Computed values

Sr2FeTiO6 (R-3m, #166), element: Fe by PBEsol+U+V => average U value from linear response theory 7.50 eV, mean linear-response V (metal–ligand) 1.67 eV, d character of the VBM (PBEsol+U+V) 0.0 %
Nb2Ni3CdSn3 (I-4m2) by DFT-r2SCAN => formation energy -0.23 eV per atom
LaMgAl(301) (Imma, #74) by DFT-r2SCAN => surface energy 1.08 J/m^2
LaOsIr3B4 (P2, #3) by DFT-PBE => V/N 13.2 Å^3/atom
LuOI (P4/nmm) by G0W0 with spin-orbit coupling => computed electronic band gap 5.02 eV
Ti3VC2N2 (I4/mmm, #139) by DFT-r2SCAN => formation energy -1.35 eV per atom
Ag2NbSbO6 (Imma, #74) by DFT-r2SCAN => formation energy -1.58 eV per atom
β-bismuth(I) iodide by DFT-HSE06 => computed direct band gap 1.25 eV; vs measured: band gap = 0.14 eV (ARPES on cleaved)
dihafnium nitride (Hf2N) (P-3m1, #164) by DFT-r2SCAN => computed electronic band gap 0.00 eV
TlBiO2 (P-4, #81) by DFT-HSE06 => computed electronic band gap 2.68 eV
Ac2ThN2H4 (I-4m2, #119) by r²SCANh => computed electronic band gap 2.03 eV
Co3Si (P6_3/mmc, #194) by DFT-PBEsol => net spin moment 0.00 Bohr magnetons per atom